Computed values

When the (001) surface of MoFe2B4 (Immm) (12.5 Å film) is calculated with DFT (r2SCAN), the magnetic moment is 0.42 μB/atom. We ran DFT (PBEsol) on a slab model of the (0001) surface of cobalt (Co) (thickness ≈ 14 Å, Ni substituted for the outermost Co) and found that its magnetic moment is 1.34 μB/atom. We ran DFT (r2SCAN) on the (10-10) face of MgGdGa (#189) (film 6.3 angstroms in thickness) and found that its magnetic moment is 2.65 μB/atom. We ran DFT (PBEsol) on a slab model of the (111) surface of diberyllium boride (Be2B) (thickness ≈ 11 Å, Ti substituted for the outermost Be) and found that its magnetic moment is 0.14 μB/atom. We ran DFT (PBE) on the (001) face of CePtSi2 (#63) (film 4.2 angstroms in thickness) and found that its magnetic moment is 0.23 μB/atom. When the (11-20) surface of GdAgS2 (R3m) (6.6 Å film) is calculated with DFT (PBE), the magnetic moment is 1.75 μB/atom. When a (110) film of CoFe (about 8 Å thick) is calculated with rev-vdW-DF2, the magnetic moment is 2.23 μB/atom. When HfVS4 (#10) is calculated with DFT (LDA), the magnetic moment is 0.14 μB/atom. When the (110) face of L21 CrFe2Al (film 4.0 angstroms in thickness) is calculated with DFT (PBEsol) (remark: doubtful), the magnetic moment is 0.49 μB/atom. When monoclinic chromium(III) chloride is calculated with HSE03, the magnetic moment is 0.75 μB/atom. Measurements on CrCl3 (rhombohedral low-temperature phase, R-3) find a saturation moment per atom of 0.75 μB (in a saturating field, 2 K, magnetization). We ran DFT (LDA) on the (11-20) surface of MnSiSb2 (P3m1) (4.0 Å film) and found that its magnetic moment is 0.84 μB/atom. When the (11-20) surface of CoPdNi (P3m1) (3.9 Å film) is calculated with DFT (PBE), the magnetic moment is 1.04 μB/atom. We ran DFT (r2SCAN) on the (110) surface of Rb2NaCoF6 (Fm-3m) (6.1 Å film) and found that its magnetic moment is 0.40 μB/atom. We ran optB88-vdW on the (110) face of IrCoCdSi (#99) (film 4.0 angstroms in thickness) and found that its magnetic moment is 0.33 μB/atom. We ran r2SCAN+rVV10 on the (110) face of CoRu (#123) (film 7.2 angstroms in thickness) (remark: doubtful) and found that its magnetic moment is 1.30 μB/atom. When a slab model of the (110) surface of MnFePdSi (slab thickness of about 8 Å) is calculated with DFT (PBEsol), the magnetic moment is 1.15 μB/atom. We ran DFT (PBE) on RuFeCl6 (#146) and found that its magnetic moment is 0.75 μB/atom. We ran DFT (PBEsol) on the (001) face of MnAu2 (#139) (film 8.6 angstroms in thickness) and found that its magnetic moment is 1.46 μB/atom. We ran DFT (PBEsol) on Th2Co3Au (#187) and found that its magnetic moment is 0.12 μB/atom. When NiPtPdAu (#8) is calculated with revPBE, the magnetic moment is 0.29 μB/atom. When the (110) face of PdNiAu2 (#123) (film 8.3 angstroms in thickness) is calculated with RPBE, the magnetic moment is 0.20 μB/atom. We ran r2SCAN+rVV10 on the (110) face of tetragonal gadolinium dicarbide (film 13.0 angstroms in thickness) (remark: not the ground state) and found that its magnetic moment is 2.34 μB/atom. When the (10-10) surface of Fe2Ni (P-3m1) (14.0 Å film) is calculated with DFT (PBE), the magnetic moment is 2.02 μB/atom. We ran vdW-DF2 on the (010) face of TiVO4 (#65) (film 6.6 angstroms in thickness) and found that its magnetic moment is 0.17 μB/atom. We ran DFT (PBE) on the (001) face of NaMnF4 (#14) (film 11.2 angstroms in thickness) and found that its magnetic moment is 0.67 μB/atom. When the (11-20) surface of FeNiCu (P3m1) (6.2 Å film) is calculated with DFT (r2SCAN), the magnetic moment is 1.22 μB/atom. When Ta3VZr4C4N4 (P3m1) is calculated with DFT (r2SCAN) (remark: doubtful), the magnetic moment is 0.23 μB/atom. When Fe2Pt2NiPd (#1) is calculated with DFT (PBEsol), the magnetic moment is 1.27 μB/atom. We ran DFT (LDA) on ThCr2Si2-type BaCo2As2 and found that its magnetic moment is 0.16 μB/atom. We ran AM05 on CoAl2 (#164) and found that its magnetic moment is 0.11 μB/atom. When the (100) face of Mn2Fe2Co (#12) (film 5.7 angstroms in thickness) is calculated with DFT (PBEsol), the magnetic moment is 2.50 μB/atom. When L10 FeNi (#123) is calculated with DFT (PBEsol), the magnetic moment is 1.63 μB/atom. When Fe0.5Ni0.5 (alloy, Fm-3m) is measured, the saturation moment per atom is 1.69 μB (experimental value quoted from Swartzendruber et al.).